DFT results

| Formula | Space group | Case | Method | Calculated band gap [eV] | expt. |
|---|---|---|---|---|---|
| ZnHgTe2 | Pna21 | - | HSE | 1.0 | - |
| NiCoAs | F-43m | (110) face, 3.8-Å-thick slab | r2SCAN+rVV10 | 0.0 | - |
| Cd4PdPtCu6 | R-3m | - | GGA-PBEsol | 0.0 | - |
| Ir3Ru | P63/mmc | (0001) face, 10.9-Å-thick slab | optB88-vdW | 0.0 | - |
| Ni2Fe | - | (001)-oriented film, about 9 Å thick, with platinum in place of the outermost iron | HSE | 0.0 | - |
| SnY2N | R-3m | (11-20) face, 5.2-Å-thick slab | r²SCAN | 0.0 | - |
| Al5GaLa2 | Amm2 | (010) face, 13.2-Å-thick slab | r2SCAN+SOC | 0.0 | - |
| Sr4Mg4GaSiSn2 | Pm | - | HSE | 0.0 | - |
| Ni3RuY4 | P4/mmm | (110) face, 7.1-Å-thick slab | r²SCAN | 0.0 | - |
| Ag2BaGeS4 | I222 | (001) face, 15.9-Å-thick slab | r²SCAN | 1.4 | bulk Ag2BaGeS4 (I-42m): band gap 2.02 eV (powder, UV-Vis-NIR diffuse reflectance) |
| TaZrHfTe6 | Cm | - | r2SCAN+D3(BJ) | 0.0 | - |
| RhMoTaTi | F-43m | - | MGGAC | 0.0 | - |
| Co2Ag2Cu | C2/m | (001) surface, 16.6 Å film | optPBE-vdW | 0.0 | - |
| Ba2Ag3In6 | P-62m | - | HISS | 0.0 | - |
| Ti2GeO6 | P42/mnm | (001) face, 13.2-Å-thick slab | HISS | 3.8 | - |
| InAl2As3 | Cc | (010) surface, 6.2 Å film | HSE03 | 1.0 | - |